Simulation summary

DFT-r2SCAN predicts that sodium indate (NaInO2) in P6_3/mmc, No. 194 (remark: without LO-TO splitting) has a highest optical phonon frequency at Γ of 532 cm^-1. SevenNet-0 (machine-learned potential) predicts that PbNiRhCd in F-43m, No. 216 (remark: without LO-TO splitting) has a highest optical phonon frequency at Γ of 133 cm^-1. PET-OMat-S (machine-learned potential) gives La3Bi6SbAs2 in C2/m (+1% biaxial strain in the (010) plane, other dimensions held) (remark: doubtful: it relaxed to a cell whose proportions differ from the given one's by over 8%; without LO-TO splitting) a highest optical phonon frequency at Γ of 140 cm^-1. rVV10 predicts that CClF3 in Cmc21 (at 8 GPa) (remark: without LO-TO splitting) has a highest optical phonon frequency at Γ of 1089 cm^-1. DFT-PBEsol gives La6Cu2SiGeSe14 in P3 (remark: without LO-TO splitting) a highest optical phonon frequency at Γ of 427 cm^-1. DFT (LDA) predicts that NaGaO2 in I-42d (remark: without LO-TO splitting) has a highest optical phonon frequency at Γ of 718 cm^-1. DFT-PBEsol predicts that Ti2CuPb in P4/mmm (remark: without LO-TO splitting) has a highest optical phonon frequency at Γ of 288 cm^-1. As measured, unstrained AgAlO2 (3-layer polytype, R-3m) has a highest zone-centre phonon of 711 cm⁻¹ (powder, Raman). DFT-r2SCAN gives AgAlO2 in Pna21 (-2.4% biaxial strain in the (001) plane) (remark: without LO-TO splitting) a highest optical phonon frequency at Γ of 879 cm^-1. DFT-HSE06 gives Ga2CaSe2Te2 in Cccm, No. 66 (remark: without LO-TO splitting) a highest optical phonon frequency at Γ of 272 cm^-1. SOGGA predicts that Al2B3P4As in R3m, No. 160 (remark: without LO-TO splitting) has a highest optical phonon frequency at Γ of 756 cm^-1. DFT-PBEsol predicts that Zn3BeS4 in P-43m, No. 215 (under uniaxial strain of +1.6% in the [001] direction) (remark: without LO-TO splitting) has a highest optical phonon frequency at Γ of 504 cm^-1. SevenNet-0+D3(BJ) (machine-learned potential) gives TiAs2O6Br2 in P-3, No. 147 (remark: doubtful: the cells may differ in a second way, such as a distortion that only some of them made, so their differences needn't come from the stated change; without LO-TO splitting) a highest optical phonon frequency at Γ of 882 cm^-1. DFT-PBEsol gives BiLaBa2O6 in C2/m, No. 12 (remark: without LO-TO splitting) a highest optical phonon frequency at Γ of 630 cm^-1. DFT-r2SCAN gives Zr3GeO8 in I-42m, No. 121 ((110) plane strained biaxially by -2%) (remark: without LO-TO splitting) a highest optical phonon frequency at Γ of 783 cm^-1. PET-OMat-S (machine-learned potential) gives MoNbZr2N4 in Pmm2, No. 25 (remark: without LO-TO splitting) a highest optical phonon frequency at Γ of 629 cm^-1. DFT-r2SCAN gives NbFePbSrO6 in F-43m, No. 216 (remark: not the ground state; without LO-TO splitting) a highest optical phonon frequency at Γ of 826 cm^-1.